rock-salt tantalum carbide (#225), +1.5% strain along the [111] axis, no transverse cell relaxation
functional: LAK
remark: doubtful: it includes the strain energy of another functional's geometry
energy relative to the unstrained cell: -7.663 meV/atom

La2 O6 Ru1 Sb1 (#225)
functional: DFT (LDA)
remark: without LO-TO splitting
highest zone-center phonon frequency: 692 cm-1

Ge4 Si3 Sn1 (#115)
functional: GFN1-xTB (tight binding)
calculated band gap: 0.29 eV

SrNbO3 (Pm-3m)
functional: DFT (LDA)
volume: 12.7 Å³/atom
experimental value: SrNbO3 (Pnma): volume = 13.07 Å³/atom (diffraction)

Mo2 Nb1 W2 (#42), (001) in-plane biaxial strain of -0.75%
functional: rSCAN
calculated band gap: 0.00 eV

Ge1 Mg2 O6 Ti1 (#9)
functional: DFT (r2SCAN)
calculated band gap: 4.28 eV

K3TaO8 (I-42m)
functional: DFT (r2SCAN)
remark: doubtful
hole mass (harmonic mean over directions): 3.921 m_e

PbSrTi2O6 (Fm-3m), -2% uniaxial strain along [001]
functional: DFT (r2SCAN)
energy relative to the unstrained cell: 4.568 meV/atom
uniaxial stress, positive in tension: -5.990 GPa

F4 Li1 Mn1 Na1 (#91)
functional: DFT (r2SCAN)
largest spin moment on one atom: 4.610 μB

Li2Ca2PAs (Pmm2)
functional: DFT (PBE)
density: 2.652 g/cm³
mean distance to the nearest neighbour: 2.657 Å
lattice constant a: 4.059 Å
lattice constant b: 4.221 Å
lattice constant c: 7.306 Å
mean distance from the Ca site to its 12 nearest neighbours: 3.171 Å

Cd4 Hg3 Se1 Te6 (#160)
functional: Stillinger-Weber (force field)
bulk modulus: 44 GPa

YPb3 (Pm-3m)
functional: DFT (LDA)
volume: 27.0 Å³/atom
experimental value: volume = 27.89 Å³/atom (diffraction)

Nb1 P2 Ta1 (#156)
functional: SevenNet-0 (machine-learned potential)
remark: doubtful: it relaxed to a cell whose proportions differ from the given one's by over 8%
volume: 18.4 Å³/atom

ScAl2F9 (P4/mmm)
functional: PET-MAD-S 1.6+D3(BJ) (machine-learned potential)
lowest optical phonon at the zone centre (negative if imaginary): -104.8 cm⁻¹

YLuO3 (P-3m1)
functional: DFT (PBEsol)
mean electron effective mass: 0.82 m_e

NaBiZr2O6 (R3)
functional: HSE06@PBE
calculated smallest direct gap: 4.520 eV

Ag1 F6 K2 Ru1 (#225)
functional: DFT (PBEsol)
volume: 16.0 Å³/atom

Al1 N5 Sc4 (#87)
functional: optB88-vdW
volume: 11.0 Å³/atom

C2 Si1 Ta1 (#156), P3m1 ordering, 12% unlike pairs
functional: PET-OMAD-S (machine-learned potential)
formation energy: -0.04 eV/atom

Fe2Pt3AuNi2 (Pmm2)
functional: SCAN
net magnetic moment: 1.22 μB/atom

Cd2HgTe3 (P3m1), +0.75% shear strain between [1-100] and [11-20]
functional: Stillinger-Weber (force field)
energy relative to the unstrained cell: 0.115 meV/atom
shear stress: 0.135 GPa

BiSb (Fm-3m)
functional: PET-OMAD-S (machine-learned potential)
shear modulus (Hill average): 24.07 GPa
Young's modulus (Hill average): 62.07 GPa
energy relative to the R3m structure: 25.40 meV/atom

Al2 Ni1 Ru1 (#123)
functional: DFT (PBE)
lowest optical phonon at the zone centre (negative if imaginary): 158.2 cm⁻¹

KGdSeTe (R3m)
functional: DFT (PBE)
volume: 33.4 Å³/atom